DFT results

MgO2Zn [P3m1, no. 156] was studied in PBE+D3, where its volume equals 12.1 Å3/atom. When unstrained BN (F-43m) is measured, the volume is 5.91 Å³/atom (diffraction). Within non-SCC DFTB (tight binding), w-BN [P63mc, no. 186] (under uniaxial strain of +3% in the [11-20] direction) is found to have a volume of 6.5 Å3/atom. Ba2F9NiPd [P21, no. 4] was studied in PBE+U, where its volume equals 15.4 Å3/atom. SSe5TiZr2 [Cm, no. 8] (under 4 GPa) was studied in r2SCAN+D3(BJ), where its volume equals 21.8 Å3/atom. Within DFT (PBEsol), FeCdIn8 [C222] is found to have a volume of 24.1 Å3/atom. C8GeSi7 [R3m, no. 160] was studied in PET-OMat-S+D3(BJ) (machine-learned potential), where its volume equals 10.5 Å3/atom. Within DFT (PBEsol), HfN6W5 [P-6m2, no. 187] is found to have a volume of 10.3 Å3/atom. Within MACE-MPA-0 (machine-learned potential), CHf4N4Ti [R3m, no. 160] is found to have a volume of 11.4 Å3/atom. When Ga2HgS4 (I-4) is measured, the volume is 22.21 Å³/atom (diffraction). Ga2HgS4 [P1, no. 1] was studied in SevenNet-l3i5 (machine-learned potential), where its volume equals 23.4 Å3/atom. Ba2CoF9Ga [P21, no. 4] was studied in PBE+U, where its volume equals 15.2 Å3/atom. Within SevenNet-0 (machine-learned potential), CuNbO3 [C2/m, no. 12] is found to have a volume of 15.6 Å3/atom. Within SevenNet-l3i5 (machine-learned potential), NbP [F-43m, no. 216] is found to have a volume of 21.5 Å3/atom.